half-Heusler NbIrGe (F-43m), +1.5% uniaxial strain along [111] / PET-OMat-S (machine-learned potential) / atomic volume 18.4 Å³/atom; vs measured: unstrained NbIrGe (Pnma): volume 15.52 Å³/atom (diffraction)
Rb2Na2HfS4 (C222) / DFT (PBEsol) / atomic volume 32.0 Å³/atom
Hg3ZnS2Te2 (Pmm2, orthorhombic) / DFT (r2SCAN) (remark: doubtful) / atomic volume 28.7 Å³/atom
B5N2P2As (I-4m2, tetragonal), pressurized to 5 GPa / DFT (r2SCAN) / atomic volume 9.4 Å³/atom
In4GaP4As (I-4m2, tetragonal), pressurized to 2 GPa / DFT (PBEsol) / atomic volume 24.1 Å³/atom
Hf2Ti3Pt (R-3m, rhombohedral) / hybrid DFT (HSE06) / atomic volume 18.3 Å³/atom
magnesium aluminium oxide spinel (Fd-3m, cubic) / PET-MAD-S 1.6+D3(BJ) (machine-learned potential) / atomic volume 9.3 Å³/atom; vs measured: volume 9.42 Å³/atom (diffraction)
Mg2SeCl2 (P-3m1, trigonal) / rev-vdW-DF2 / atomic volume 21.8 Å³/atom
K2GaF5 (P4/mmm) / r2SCAN+SOC / atomic volume 16.8 Å³/atom
FeCo4 (I4/m, tetragonal) / MEAM (force field) / atomic volume 11.3 Å³/atom
Au3Zn (P4/mmm, tetragonal) / DFT (PBEsol) / atomic volume 16.1 Å³/atom; vs measured: Au3Zn (Cmce): volume 16.26 Å³/atom (diffraction)
NaMnCl3 (R-3), -1.5% biaxial strain in the (11-20) plane / DFT (r2SCAN) / atomic volume 22.8 Å³/atom; vs measured: unstrained NaMnCl3 (R-3): volume 23.36 Å³/atom (diffraction)